BiAlNb6 (Pm-3) | PET-MAD-S 1.6 (machine-learned potential) | volume per atom 18 Å³/atom
GaIn2Te2Se (Immm) | r2SCAN+rVV10 (remark: doubtful: it includes the strain energy of another functional's geometry) | ΔEf -0.4 eV atom⁻¹
wurtzite CdS (P63mc) | DFT-HSE06 | calculated band gap 1.9 eV [measured: band gap = 2.42 eV (bulk)]
BiIn (P4/mmm) | SCAN | density of states within about 0.2 eV of the Fermi energy 0.494 states/eV per atom
GaBAs2 (P-4m2) | DFT-r2SCAN | bulk modulus B 100 GPa
α-SnO, +1.6% equibiaxial strain in (001) | PBE+D3(BJ) (remark: without LO-TO splitting) | ω_max(Γ) 423 cm-1
1T-SnSe2 (P-3m1), -1% biaxial strain in the (0001) plane | PBEsol+D3(BJ) (remark: doubtful: the gap is so narrow that the bands may be crossed or inverted) | calculated band gap 0.1 eV [measured: unstrained SnSe2 (CdI2 type (C6), P-3m1): band gap = 1.0 eV (indirect)]
Ga2O3 (P-4m2) | DFT-PBEsol (remark: doubtful) | density of states within about 0.2 eV of the Fermi energy 0.081 states/eV per atom
InScY2N4 (P2/m) | DFT-PBEsol | polycrystalline transverse sound velocity 4.209 km s⁻¹ | Debye characteristic temperature from elastic data 590.0 K
SnZrS3Se (P3m1) | PBE+D3(BJ) | electron effective mass m* 0.44 m_0
WS2 (P63/mmc) | PBE+D3(BJ) | lowest ω_opt(Γ) (< 0 if imaginary) 30.16 cm-1
YSc4N5 (I4/mmm) | PET-OMAD-S (machine-learned potential) | arithmetic mean of the Voigt and Reuss shear moduli 152.4 GPa | Young's modulus (Voigt–Reuss–Hill average) 361.2 GPa | c11 397.1 GPa | c12 89.77 GPa | c13 85.19 GPa | c33 404.9 GPa
SnZnAu2S4 (I-42m) | PET-MAD-S 1.6 (machine-learned potential) | ΔEf -0.3 eV atom⁻¹
CdCl2 (R-3m), +2% equibiaxial strain in (0001) | r2SCAN+D3(BJ)-ATM | volume per atom 26 Å³/atom [measured: unstrained CdCl2 (R-3m): volume = 24.94 Å³/atom (diffraction)]
VSiC2 (P3m1), -0.8% biaxial strain in the (0001) plane | DFT-PBEsol | strain along the (0001) plane normal 0.588 %
Zn4SSeTe2 (Pm) | PET-OMat-S+D3(BJ) (machine-learned potential) (remark: without LO-TO splitting) | ω_max(Γ) 293 cm-1
SnVS2Se2, 2D form, using the TaSnS2Se2 cell parameters | DFT-PBE | E_vac − EF 5.9 eV
Hf3ZrO8 (I-42d) | WC (remark: doubtful: it includes the strain energy of another functional's geometry) | energy relative to the P-4m2 ordering 0.297 meV/atom
TaMoS3Se (P3m1) | PBE+D3(BJ) | mass per unit volume 6.720 g/cm³ | mean nearest-neighbour (NN) spacing 2.454 Å | length of lattice vector a 3.259 Å | cell parameter along the c axis 12.14 Å | mean Ta-site bond distance (CN = 6) 2.457 Å
SnSiC2 (R3m) | DFT-r2SCAN | calculated minimum vertical band gap 2.528 eV
IrPt2TiSi4 (Pm) | r2SCAN+rVV10 (remark: doubtful: it includes the strain energy of another functional's geometry) | ΔEf -0.7 eV atom⁻¹
InZnLu6C2 (P4/mmm) | DFT-PBEsol | ΔEf -0.5 eV atom⁻¹
FeCuCa2O4 (P4/mmm), +3.6% biaxial strain parallel to (001), zero out-of-plane strain | RPBE | magnetic moment per atom 0.4 μB per atom
AlGaP2 (P3m1) | DFT-PBEsol | bulk modulus B 87 GPa